Calculated properties

compound	space group	system	theory	remark	volume [A^3/atom]	measured
Zn3Se2Te	Imm2	-1.5% biaxial strain in the (001) plane	Stillinger-Weber (force field)	-	24.4	-
Cd2Cu	P4/mmm	-	PBEsol	-	17.0	-
GaZn<sub>2</sub>LiSe<sub>4</sub>	I-42m, no. 121	-	r2SCAN	-	22.9	-
ordered Ta<sub>1.5</sub>Nb<sub>0.5</sub>Rh<sub>2</sub>In	Amm2, no. 38	+1.6% biaxial strain in the (010) plane	r2SCAN	-	17.2	-
AgZrIn	P6<sub>3</sub>/mmc, no. 194	-	LDA	-	19.2	-
cubic antiperovskite SnCa<sub>3</sub>O	-	+1.5% biaxial strain in the (110) plane	optPBE-vdW	-	23.2	unstrained SnCa3O (Pm-3m): volume 22.59 Å³/atom (diffraction)
BaSrGa2Si2	Pmm2	-	r2SCAN	-	25.4	-
cubic BAs	F-43m	-	r2SCAN	-	13.7	volume 13.63 Å³/atom (diffraction)
AlB<sub>3</sub>Sb<sub>4</sub>	R3m, no. 160	-	SevenNet-0 (machine-learned potential)	-	20.6	-
Mg3Zn2O5	R-3m	+0.8% biaxial strain in the (0001) plane	rigid-ion Morse (force field)	-	9.4	-
ZrSiC2	P3m1	at 10 GPa	PBEsol	-	12.5	-
MoTi<sub>2</sub>	Cmcm, no. 63	-	EAM (force field)	doubtful: it relaxed to a cell whose proportions differ from the given one's by over 8%	16.9	-